Computed values

Q: What does r²SCAN+rVV10 give for cubic ordered Sn0.125Si0.375Ge0.5 (P-43m)?
A: The ΔHf is 0.06 eV atom⁻¹.

When YAl3 (P63/mmc) is measured, the formation enthalpy is -0.4809 eV/atom (Calvet calorimetry).
Task: estimate the DFT (LDA) result for L12 yttrium trialuminide (Pm-3m).
Answer: ΔHf -0.47 eV atom⁻¹

Q: What does PET-OMat-S (machine-learned potential) give for tetragonal Co1 Ni2 Ru1 Si8 (P4mm)?
A: The ΔHf is -0.38 eV atom⁻¹.

As measured, AlSb (cubic, F-43m) has a formation enthalpy of -50.2 kJ/mol (298 K).
Q: What does PW91 give for wurtzite aluminum antimonide?
A: The ΔHf is -0.21 eV atom⁻¹.

Task: estimate the PET-MAD-S 1.6 (machine-learned potential) result for monoclinic Al1 N7 Sc3 Y3 (Cm).
Answer: ΔHf -1.91 eV atom⁻¹

Q: What does DFT (PBE) give for monoclinic B3 Pt4 (C2/c) (remark: doubtful: it includes the strain energy of another functional's geometry)?
A: The ΔHf is -0.03 eV atom⁻¹.

Task: estimate the PET-OMAD-S (machine-learned potential) result for orthorhombic ordered AlP0.5As0.5 (Pmn21).
Answer: ΔHf -0.50 eV atom⁻¹

Task: estimate the rSCAN result for trigonal Ga2 Ge2 Te5 (P-3m1) (remark: doubtful: it includes the strain energy of another functional's geometry).
Answer: ΔHf -0.12 eV atom⁻¹

Q: What does DFT (PBE) give for trigonal ordered Ga0.5Al0.5N (P3m1) (P3m1 order with 25% unlike pairs)?
A: The ΔHf is -0.93 eV atom⁻¹.

Q: What does PET-OMAD-S (machine-learned potential) give for tetragonal Bi1 S4 Sb1 Sn1 (I-4m2)?
A: The ΔHf is -0.30 eV atom⁻¹.

Task: estimate the r²SCAN+D3(BJ)-ATM result for SbP4TaO10 (Pc) (remark: doubtful: it includes the strain energy of another functional's geometry).
Answer: ΔHf -1.79 eV atom⁻¹

Q: What does DFT (PBEsol) give for Cr6CdGe (Pm-3)?
A: The ΔHf is 0.20 eV atom⁻¹.

Task: estimate the PBE+U result for orthorhombic Co3 Ga2 In1 O9 (Cmcm).
Answer: ΔHf -1.63 eV atom⁻¹

Task: estimate the DFT (LDA) result for hexagonal N6 Ta5 (P63/mcm) (remark: doubtful: it includes the strain energy of another functional's geometry).
Answer: ΔHf -1.58 eV atom⁻¹

Q: What does DFT (LDA) give for monoclinic O6 Pb3 Te1 (P21/m) (remark: doubtful: it includes the strain energy of another functional's geometry)?
A: The ΔHf is -1.12 eV atom⁻¹.

Task: estimate the SevenNet-l3i5 (machine-learned potential) result for orthorhombic Ir1 Ru11 (Pmm2).
Answer: ΔHf -0.01 eV atom⁻¹

Q: What does PBEsol+D3 give for trigonal Sb4 Si3 (P31c) (remark: doubtful: it includes the strain energy of another functional's geometry)?
A: The ΔHf is 0.33 eV atom⁻¹.

Q: What does DFT (LDA) give for rhombohedral ordered InP0.6As0.4 (R3m) (remark: doubtful: it includes the strain energy of another functional's geometry)?
A: The ΔHf is -0.18 eV atom⁻¹.

Q: What does revPBE give for tetragonal Ga1 In3 N6 Sc2 (P4mm) (remark: doubtful: it includes the strain energy of another functional's geometry)?
A: The ΔHf is -0.49 eV atom⁻¹.

Task: estimate the DFT (PBE) result for monoclinic Ga1 Lu1 O3 (C2/m).
Answer: ΔHf -2.57 eV atom⁻¹

Q: What does LAK give for Au3InSn4 (P-3m1) (remark: doubtful: it includes the strain energy of another functional's geometry)?
A: The ΔHf is 0.08 eV atom⁻¹.

Q: What does DFT (LDA) give for trigonal Hf1 Pt1 Se3 Te1 (P3m1) (remark: doubtful: it includes the strain energy of another functional's geometry)?
A: The ΔHf is -0.83 eV atom⁻¹.

Task: estimate the DFT (PBE) result for LiMo2O4 (Fd-3m) (remark: doubtful: it includes the strain energy of another functional's geometry).
Answer: ΔHf -1.80 eV atom⁻¹

Task: estimate the rev-vdW-DF2 result for orthorhombic Mo2 Te8 Ti1 W1 (Pmm2).
Answer: ΔHf -0.27 eV atom⁻¹

Task: estimate the PBE+U result for AgNiSi2O6 (C2/c).
Answer: ΔHf -2.24 eV atom⁻¹

Q: What does WC give for hexagonal Fe3 La1 Si2 (P6/mmm) (remark: not the ground state; doubtful: it includes the strain energy of another functional's geometry)?
A: The ΔHf is -0.45 eV atom⁻¹.

Task: estimate the MACE-MPA-0 (machine-learned potential) result for trigonal Al2 C1 P1 Ti4 (P-3m1).
Answer: ΔHf -0.68 eV atom⁻¹

Task: estimate the PET-MAD-S 1.6 (machine-learned potential) result for InScAl4N6 (P3m1).
Answer: ΔHf -1.35 eV atom⁻¹

Task: estimate the rVV10 result for orthorhombic Au1 In1 S1 (Pma2).
Answer: ΔHf -0.14 eV atom⁻¹

Q: What does SevenNet-l3i5+D3(BJ) (machine-learned potential) give for monoclinic Ag1 H4 O4 Y1 (P2/m)?
A: The ΔHf is -1.48 eV atom⁻¹.

Q: What does PET-OMat-S (machine-learned potential) give for monoclinic Ge2 Ni1 Pt3 Si2 (Pm)?
A: The ΔHf is -0.51 eV atom⁻¹.

In experiments on ZrTiO4 (Pbcn), the formation enthalpy is -2024.1 kJ/mol (298 K).
Task: estimate the MACE-MPA-0+D3(BJ) (machine-learned potential) result for tetragonal ordered Ti0.5Zr0.5O2 (I41/a).
Answer: ΔHf -3.39 eV atom⁻¹